DFT results

Task: estimate the anisotropic Eliashberg theory in PBEsol result for cubic LiScMgPt (space group F$\bar{4}$3m).
Answer: superconducting critical temperature T$_c$ (anisotropic Migdal–Eliashberg) 0.6 K

Task: estimate the DFT (r2SCAN) result for hexagonal Ta$_2$CP (space group P6$_3$/mmc).
Answer: mass density 12.47 g/cc, cohesive energy 7.56 eV/atom and density of states at the Fermi level 0.29 per eV per atom

Q: What does DFT (r2SCAN) give for shandite-type Ni$_3$Tl$_2$S$_2$?
A: The volume is 17.3 Å³/atom.

Q: What does DFT (r2SCAN) give for LaWN3 (space group R3m)?
A: The enthalpy of formation is -1.17 eV/atom.

Task: estimate the r2SCAN+rVV10 result for alpha-bismuth monobromide.
Answer: enthalpy of formation -0.53 eV/atom

Q: What does r2SCAN+U give for rhombohedral Ba$_2$MnReO$_6$ (space group R$\bar{3}$m) (remark: the magnetic order is undecided)?
A: The maximum local moment m$_{max}$ is 4.15 μB, the magnetization is 0.17 T, the Fermi-level spin polarization magnitude is 100 % and the FM stabilisation energy against the most favourable competing order is -74 meV per magnetic atom.
In experiments on Ba2MnReO6 (Fm-3m), the saturation moment per atom is 0.391 μB.

Q: What does a study of an altermagnet's splitting in HSE06 (with r2SCAN's k-mesh correction) give for rhombohedral LiMnH$_3$ (space group R3c)?
A: The average altermagnetic spin splitting (HSE06) is 0.066 eV.

Q: What does r2SCAN+rVV10 give for hexagonal Ba$_2$PbCl$_6$ (space group P$\bar{6}$2m)?
A: The mass density is 4.70 g/cc, the energy relative to competing phases is 4 meV atom⁻¹ and the cohesive energy is 4.22 eV/atom.

Task: estimate the a study of an altermagnet's splitting in HSE06 (with r2SCAN+U's k-mesh correction) result for tetragonal cobalt trifluoride (space group I4/mcm).
Answer: average altermagnetic spin splitting (HSE06) 0.071 eV

Task: estimate the DFT (r2SCAN) result for cubic perovskite RbVF$_3$.
Answer: mass density 4.40 g/cc and cohesive energy 4.71 eV/atom

Q: What does DFT (r2SCAN) give for rhombohedral LuHfN$_2$ (space group R$\bar{3}$m)?
A: The calculated E$_g$ is 0.00 eV.

Task: estimate the DFT (r2SCAN) result for KTa(BO3)2 (space group R-3).
Answer: G-modulus 37 GPa and Young's modulus 92 GPa

Q: What does r2SCAN+U give for monoclinic Li$_3$Fe$_2$As$_3$O$_8$ (space group Pm)?
A: The maximum local moment m$_{max}$ is 3.42 μB, the magnetization is 0.00 T and the FM stabilisation energy against the most favourable competing order is -10 meV per magnetic atom.

Q: What does r2SCAN+rVV10 give for trigonal VTcCl$_6$ (space group P31m)?
A: The calculated E$_g$ is 0.85 eV.

Q: What does DFT (r2SCAN) give for tetragonal Ti$_2$Pd$_2$Sn (space group P4/mbm)?
A: The mass density is 8.36 g/cc, the energy relative to competing phases is 73 meV atom⁻¹, the cohesive energy is 4.70 eV/atom and the density of states at the Fermi level is 0.62 per eV per atom.

Q: What does DFT-PBE give for pyrite cobalt disulfide?
A: The calculated E$_g$ is 0.00 eV.
As measured, it has a band gap of 0 eV (a metal, no gap).

Task: estimate the a calculation of effective masses (r2SCAN on HSE06's structure, without spin-orbit coupling) result for orthorhombic KCrBr$_3$ (space group Pnma).
Answer: smallest principal value of the conduction-band effective mass tensor 0.52 m₀, maximum directional electron effective mass 4.78 m₀, m*$_{DOS}$,e 1.52 m₀, splitting between the lowest and next conduction bands at the conduction band minimum 0.61 eV, minimum interband spacing to the next-higher band over near-edge electron states 0.16 eV and abs(E$_c$↑ − E$_c$↓) 2.22 eV

Task: estimate the r2SCAN0 result for cubic BaF2 (space group Fm-3m).
Answer: volume 19.6 Å³/atom
Experiment gives it a volume of 19.86 Å³/atom (diffraction).

Task: estimate the hybrid DFT (HSE06) result for monoclinic antimony phosphate (space group P2$_1$/m).
Answer: calculated E$_g$ 5.56 eV

Task: estimate the r2SCAN+rVV10 result for tetragonal NaYCu$_2$O$_4$ (space group P4/mmm).
Answer: mass density 5.56 g/cc and cohesive energy 5.08 eV/atom

Task: estimate the r2SCAN+U+rVV10 result for LiMnTiI6 (space group P312).
Answer: mass density 5.01 g/cc and energy relative to competing phases 71 meV atom⁻¹

Task: estimate the DFT (r2SCAN) result for triclinic PbBiO$_2$F (space group P$\bar{1}$).
Answer: calculated E$_g$ 2.66 eV

Q: What does DFT (r2SCAN) give for tetragonal GdNiP (space group I4$_1$md)?
A: The net magnetic moment μ is 2.41 μB/atom.

Q: What does r2SCAN+rVV10 give for tetragonal KNa$_2$Cl$_7$ (space group I4/mmm)?
A: The volume is 30.3 Å³/atom.